When Sc₄GeN₃ (space group P6₃/mmc) is calculated with r²SCAN+rVV10, the density is 4.62 g/cm³, the energy above competing phases is 31 meV/atom, the cohesive energy is 6.30 eV/atom and the states at Fermi level is 0.14 per eV per atom.
Measurements on Bi2O3 (P31c) find a bulk modulus of 32.8 GPa (equation of state from high-pressure diffraction). When HP-Bi₂O₃ is calculated with r²SCAN+rVV10, the bulk modulus is 52 GPa.
We ran r²SCAN on the (110) BaSnS₂ surface (space group P2₁/c) and found that its surface energy is 0.33 J/m².
We ran r²SCAN+rVV10 on NaInSe₂ (space group R-3m) and found that its bulk modulus is 46 GPa.
We ran r²SCAN on the (21-30) 6H-Ba₃Cr₂WO₉ surface (space group P6₃/mmc) and found that its surface energy is 1.24 J/m².
Experimentally, Bi2Ga4O9 (Pbam) has a volume of 12.96 Å³/atom (diffraction). We ran r²SCAN+rVV10 on Bi₂Ga₄O₉ (space group Pbam) and found that its volume is 12.8 Å³ per atom.
When RaSrNBr (space group R-3m) is calculated with r²SCAN+rVV10, the volume is 27.5 Å³ per atom.
We ran r²SCAN on the (21-31) Ca₂Al₃Si surface (space group R-3m) and found that its work function is 3.17 eV.
We ran r²SCAN+U on Li₁₁Mn₁₂(BO₃)₁₂ (space group P1) (remark: the magnetic order is undecided) and found that its magnetisation is 0.15 T and its lead of parallel spins over the best other order is -9 meV per magnetic atom.
When stoiberite (Cu₅V₂O₁₀) is calculated with r²SCAN+U, the bulk modulus is 58 GPa.
When Sr3Si2As4 (space group C2/c) is calculated with a photovoltaic cell's simulation (drift-diffusion, with HSE06's gap and AMSET on r²SCAN's bands), the cell efficiency under the lamp is 13.8 %, the fill factor under the lamp is 72 %, the short-circuit current per watt under the lamp is 327 mA/W and the open-circuit voltage under the lamp is 0.58 V.
When Sc₃Co₂Ge₃ (space group Cmcm) is calculated with r²SCAN, the magnetic moment is 0.00 μB per atom.
When the (10-10) surface of LiHo3GeS7 (space group P63) is calculated with r²SCAN (remark: 4f levels left out), the ionization energy is 5.36 eV.
We ran a fit to the RPA's screening (on r²SCAN's bands) on LiPrS₂ (space group R-3m) and found that its inverse range of the screening is 1.22 Å⁻¹.
We ran r²SCAN+rVV10 on YTeBr (space group Pmmn) and found that its volume is 34.6 Å³ per atom.
We ran HSE on LaYO₂(O₂) (space group Cm) and found that its magnetic moment is 0.00 μB per atom.